{"formula": "rhombohedral lanthanum gallate", "case": "no spin", "xc": "r2SCAN meta-GGA", "volume per atom [Å³ per atom]": 11.8, "experiment": "LaGaO3 (R-3c): volume 11.91 Å³/atom (diffraction)"}
{"formula": "Co₂PtCu", "sg": "R3̄m", "xc": "r2SCAN meta-GGA", "density ρ [g/cm³]": 12.83, "energy relative to competing phases [meV atom⁻¹]": 14, "E_coh per atom [eV per atom]": 4.87, "density of states at the Fermi energy [per eV per atom]": 0.47}
{"formula": "USiS", "sg": "P4/nmm", "xc": "r2SCAN meta-GGA", "remark": "the magnetic order is undecided", "maximum local magnetic moment [Bohr magnetons]": 2.04, "μ0M [T]": 0.00, "Fermi-level spin polarization magnitude [%]": 0.0, "energy advantage of parallel spin alignment over the best alternative arrangement [meV per magnetic atom]": -1}
{"formula": "Bi2MgGeO6", "sg": "R3", "xc": "r2SCAN meta-GGA", "heat of formation [eV per atom]": -1.79}
{"formula": "(111) TmNiGe₃ surface", "sg": "Cmmm", "case": "no spin", "xc": "r2SCAN meta-GGA", "surface energy per unit area [J m-2]": 1.17}
{"formula": "CaAuSi", "sg": "P6̄m2", "case": "no spin", "xc": "r2SCAN meta-GGA", "density ρ [g/cm³]": 6.72, "E_coh per atom [eV per atom]": 4.11, "density of states at the Fermi energy [per eV per atom]": 0.388}
{"formula": "MnNi6Al", "sg": "Fm-3m", "xc": "r2SCAN meta-GGA", "density ρ [g/cm³]": 8.16, "energy relative to competing phases [meV atom⁻¹]": 16, "E_coh per atom [eV per atom]": 4.64, "density of states at the Fermi energy [per eV per atom]": 0.54}
{"formula": "DyCoSi", "sg": "Pnma", "xc": "r2SCAN meta-GGA", "heat of formation [eV per atom]": -0.69}